DFT results

BaGd2Te4 in Pnma, No. 62 | DFT (r2SCAN) | K0 41 GPa
calcite-type aluminum orthoborate in R-3c, No. 167 | r2SCAN+rVV10 | K0 231 GPa; vs experimental value: bulk modulus 207.2 GPa (synchrotron powder XRD in a diamond anvil cell at room temperature)
KZr2Te4 in R-3m, No. 166 | r2SCAN+rVV10 | K0 34 GPa
Fe6Ga2Al in C2/m, No. 12 | DFT (r2SCAN) | K0 156 GPa
Pd3Tl2Se2 in R-3m | DFT (r2SCAN) | K0 54 GPa
MgPd14Sn in P4/mmm, No. 123 | DFT (r2SCAN) | K0 171 GPa
monoclinic germanium arsenide | r2SCAN+rVV10 | K0 34 GPa
Zr2RuOs in Fm-3m, No. 225 | DFT (r2SCAN) | K0 206 GPa